First-principles data

When Nb<sub>4</sub>CN (I-4m2, No. 119) is calculated with DFT-PBEsol, the second-order elastic constant C<sub>33</sub> is 258.9 GPa, the second-order elastic constant C<sub>44</sub> is 79.24 GPa, the direction-averaged Drude plasma frequency is 3.332 eV, the in-plane Drude plasma frequency is 3.754 eV, the free-carrier plasma energy in the c direction is 2.261 eV and the ρ<sub>0λ</sub> averaged over transport directions is 12.21 10⁻¹⁶ Ω m².
When KBiS2 (R3m) (at 3 GPa) is calculated with GW (G₀W₀@r2SCAN), the computed band-gap energy is 2.30 eV. In the lab, KBiS2 (R-3m) shows an optical gap of 1.55 eV (at room temperature, by diffuse reflectance, on a powder).
We ran PET-MAD-S 1.6 (machine-learned potential) on Al<sub>5</sub>C<sub>3</sub>N (P6<sub>3</sub>mc, No. 186) and found that its volume per atom is 11.3 Å³ per atom. As measured, Al5C3N (P63mc) has a volume of 11.22 Å³/atom (diffraction).
We ran PET-OMat-S (machine-learned potential) on VW2MoSi8 (Pmmm) and found that its E<sub>form</sub> is -0.40 eV/atom.